[RPBE] rock-salt InSb (remark: without LO-TO splitting): highest Γ-point phonon frequency = 89 1/cm; vs observed: InSb (F-43m): highest zone-centre phonon = 179.5 cm⁻¹ (300 K, THz-TDS and far-FTIR reflectivity)
[optB86b-vdW] LaNbO4 (P-4m2, No. 115) (remark: doubtful): average electron effective mass = 0.66 m0
[PBE+D3] Ca4SbAs (I4mm): lowest zone-center optical phonon frequency (negative if imaginary) = 78.84 1/cm
[PBE] ZrTiO4 (P2_1/m, No. 11): shortest bond length from O to its first coordination sphere = 1.935 Å, maximum first-shell bond length around oxygen = 2.160 Å
[PBEsol] Ti3InO6 (R3, No. 146): E_form = -2.59 eV/atom
[LDA+SOC] PbSiGe2 (R3m, No. 160) (remark: doubtful: it includes the strain energy of another functional's geometry): E_form = 0.24 eV/atom
[PBE] HfNb3Si4 (Pmmn, No. 59): mean density of states in a window of roughly ±0.4 eV centred on EF = 0.485 states/eV per atom
[LAK] rock-salt InN (Fm-3m, No. 225) (remark: without LO-TO splitting): highest Γ-point phonon frequency = 254 1/cm; vs observed: InN (F-43m): highest zone-centre phonon = 457 cm⁻¹ (film, Raman scattering)